Calculated properties

- Cu2Sc2S3Se (C2, No. 5), -2% axial strain in the [100] direction: DFT-PBEsol a-axis lattice constant 12.24 angstrom, b 5.565 angstrom, unit-cell parameter c 5.381 angstrom, crystallographic density D_x 3.894 g/cm^3, mean distance to the closest neighbouring atom 2.333 angstrom, shortest center-to-vertex distance in the Cu coordination polyhedron 2.271 angstrom
- TaNb2N3 (P-3m1, No. 164), P = 5 GPa: DFT-r2SCAN a-axis lattice constant 3.108 angstrom, unit-cell parameter c 7.582 angstrom, crystallographic density D_x 10.70 g/cm^3, mean distance to the closest neighbouring atom 2.184 angstrom, shortest center-to-vertex distance in the Nb coordination polyhedron 2.202 angstrom, maximum first-shell Nb–neighbour separation r_max 2.216 angstrom
- Sr2ZrRuO6 (P4/mmm, No. 123): DFT-PBEsol a-axis lattice constant 5.685 angstrom, unit-cell parameter c 4.007 angstrom, crystallographic density D_x 5.944 g/cm^3, mean distance to the closest neighbouring atom 2.151 angstrom
- MgCd2ZnTe4 (I-4), -1% biaxial strain in the (001) plane: DFT-PBE a-axis lattice constant 6.415 angstrom, unit-cell parameter c 13.11 angstrom, crystallographic density D_x 5.077 g/cm^3, mean distance to the closest neighbouring atom 2.741 angstrom, shortest center-to-vertex distance in the Mg coordination polyhedron 2.803 angstrom, maximum first-shell Mg–neighbour separation r_max 2.803 angstrom
- BaZrAl4Ge4 (P2/m, No. 10), biaxially strained by -1% in the (001) plane: DFT-PBE a-axis lattice constant 6.951 angstrom, b 4.224 angstrom, unit-cell parameter c 7.487 angstrom, crystallographic density D_x 4.736 g/cm^3, mean distance to the closest neighbouring atom 2.628 angstrom, shortest center-to-vertex distance in the Ba coordination polyhedron 3.127 angstrom
- Ag3Cu3Sn2 (Pmm2, No. 25), biaxially strained by +2% in the (001) plane: DFT-r2SCAN a-axis lattice constant 4.602 angstrom, b 6.006 angstrom, unit-cell parameter c 4.883 angstrom, crystallographic density D_x 9.246 g/cm^3, mean distance to the closest neighbouring atom 2.763 angstrom, shortest center-to-vertex distance in the Sn coordination polyhedron 2.785 angstrom
- GaAlNAs (P3m1): DFT-PBE a-axis lattice constant 3.620 angstrom, unit-cell parameter c 6.033 angstrom, crystallographic density D_x 4.503 g/cm^3, mean distance to the closest neighbouring atom 2.078 angstrom, shortest center-to-vertex distance in the As coordination polyhedron 2.373 angstrom, maximum first-shell As–neighbour separation r_max 2.474 angstrom
- MgZnO2 (C2): DFT-PBEsol a-axis lattice constant 4.574 angstrom, b 13.60 angstrom, unit-cell parameter c 4.574 angstrom, crystallographic density D_x 4.260 g/cm^3, mean distance to the closest neighbouring atom 1.970 angstrom, conventional-cell β 90.01 degrees
- lead(II) zirconate (Amm2, No. 38), +1.5% axial strain in the [010] direction: DFT-PBEsol a-axis lattice constant 4.102 angstrom, b 5.951 angstrom, unit-cell parameter c 5.959 angstrom, crystallographic density D_x 7.908 g/cm^3, mean distance to the closest neighbouring atom 2.098 angstrom, shortest center-to-vertex distance in the Pb coordination polyhedron 2.347 angstrom; vs measured: PbZrO3 (Amm2): a = 4.134, b = 5.89, c = 5.897 Å (diffraction, on the paper's own axes); unstrained PbZrO3 (Pbam): density = 8.3 g/cm³
- Pd3PtSe4S4 (P-1, No. 2), biaxially strained by -1.5% in the (001) plane: DFT-PBEsol a-axis lattice constant 5.475 angstrom, b 5.599 angstrom, unit-cell parameter c 8.054 angstrom, crystallographic density D_x 6.449 g/cm^3, mean distance to the closest neighbouring atom 2.286 angstrom, shortest center-to-vertex distance in the S coordination polyhedron 2.113 angstrom
- CaY2Ta2O9 (I4/mmm, No. 139), P = 4 GPa: DFT-r2SCAN a-axis lattice constant 3.867 angstrom, unit-cell parameter c 24.19 angstrom, crystallographic density D_x 6.645 g/cm^3, mean distance to the closest neighbouring atom 2.061 angstrom, average distance from the Ca site to its 12 nearest neighbors 2.687 angstrom
- Sn4Hf3GeN8 (Pm, No. 6), biaxially strained by +1% in the (100) plane: DFT (LDA) a-axis lattice constant 5.293 angstrom, b 5.897 angstrom, unit-cell parameter c 8.023 angstrom, crystallographic density D_x 7.924 g/cm^3, mean distance to the closest neighbouring atom 2.017 angstrom, shortest center-to-vertex distance in the Sn coordination polyhedron 2.171 angstrom
- PbSnSTe (Pmmn, No. 59): DFT-PBE a-axis lattice constant 4.361 angstrom, b 6.247 angstrom, unit-cell parameter c 8.773 angstrom, crystallographic density D_x 6.748 g/cm^3, mean distance to the closest neighbouring atom 2.994 angstrom, shortest center-to-vertex distance in the S coordination polyhedron 2.892 angstrom
- MgAg2SiS4 (I-4, No. 82), biaxially strained by +1.5% in the (001) plane: DFT-PBEsol a-axis lattice constant 5.690 angstrom, unit-cell parameter c 10.48 angstrom, crystallographic density D_x 3.877 g/cm^3, mean distance to the closest neighbouring atom 2.277 angstrom, shortest center-to-vertex distance in the Mg coordination polyhedron 2.442 angstrom, maximum first-shell Mg–neighbour separation r_max 2.442 angstrom
- Sc6FeSb2 (P-62m, No. 189), biaxially strained by -2% in the (0001) plane: DFT-PBEsol a-axis lattice constant 7.410 angstrom, unit-cell parameter c 3.914 angstrom, crystallographic density D_x 5.078 g/cm^3, mean distance to the closest neighbouring atom 2.772 angstrom, shortest center-to-vertex distance in the Fe coordination polyhedron 2.601 angstrom, maximum first-shell Fe–neighbour separation r_max 2.601 angstrom; vs measured: unstrained Sc6FeSb2 (P-62m): a = 7.587, c = 3.937 Å (diffraction)
- ordered Ga0.75Al0.25As (P3m1, No. 156): DFT-PBEsol a-axis lattice constant 4.011 angstrom, unit-cell parameter c 13.20 angstrom, crystallographic density D_x 4.836 g/cm^3, mean distance to the closest neighbouring atom 2.460 angstrom, shortest center-to-vertex distance in the Al coordination polyhedron 2.456 angstrom, maximum first-shell Al–neighbour separation r_max 2.470 angstrom
- InAlGa2O6 (Cm, No. 8): DFT-r2SCAN a-axis lattice constant 11.38 angstrom, crystallographic density D_x 5.613 g/cm^3, conventional-cell β 108.2 degrees
- lead zirconate titanate 50/50 (Fm-3m, No. 225): DFT-PBE a-axis lattice constant 8.148 angstrom, crystallographic density D_x 7.975 g/cm^3, mean distance to the closest neighbouring atom 2.170 angstrom
- Fe3Co2Ni7 (Pmm2, No. 25), biaxially strained by +1.2% in the (001) plane: DFT-PBEsol a-axis lattice constant 3.520 angstrom, b 3.533 angstrom, unit-cell parameter c 10.31 angstrom, crystallographic density D_x 9.015 g/cm^3, mean distance to the closest neighbouring atom 2.450 angstrom, shortest center-to-vertex distance in the Fe coordination polyhedron 2.436 angstrom
- thortveitite-type indium digermanate (C2/m, No. 12), +2.4% axial strain in the [001] direction: DFT-PBEsol a-axis lattice constant 6.613 angstrom, b 8.784 angstrom, unit-cell parameter c 5.079 angstrom, crystallographic density D_x 5.606 g/cm^3, mean distance to the closest neighbouring atom 1.827 angstrom, shortest center-to-vertex distance in the In coordination polyhedron 2.121 angstrom; vs measured: In2Ge2O7 (C2/m): a = 6.647, b = 8.773, c = 4.918 Å (300 K, X-ray diffraction, on the paper's own axes)
- VMoS5 (I4mm, No. 107): DFT-PBE a-axis lattice constant 6.242 angstrom, unit-cell parameter c 10.94 angstrom, crystallographic density D_x 2.393 g/cm^3, mean distance to the closest neighbouring atom 2.214 angstrom, shortest center-to-vertex distance in the S coordination polyhedron 2.151 angstrom, maximum first-shell S–neighbour separation r_max 2.304 angstrom
- Ni3Sb2PCl (C2, No. 5), -2% axial strain in the [001] direction: DFT-PBEsol a-axis lattice constant 10.90 angstrom, b 7.794 angstrom, unit-cell parameter c 7.534 angstrom, crystallographic density D_x 7.014 g/cm^3, mean distance to the closest neighbouring atom 2.299 angstrom, shortest center-to-vertex distance in the Ni coordination polyhedron 2.138 angstrom
- V2BiO6 (P4_2/mnm, No. 136): PBE+U a-axis lattice constant 4.752 angstrom, unit-cell parameter c 9.555 angstrom
- TiCoNiSi6 (P3m1, No. 156), +1% axial strain in the [1-100] direction: DFT-PBEsol a-axis lattice constant 3.684 angstrom, unit-cell parameter c 10.73 angstrom, crystallographic density D_x 4.433 g/cm^3, mean distance to the closest neighbouring atom 2.315 angstrom, shortest center-to-vertex distance in the Ti coordination polyhedron 2.586 angstrom, maximum first-shell Ti–neighbour separation r_max 2.831 angstrom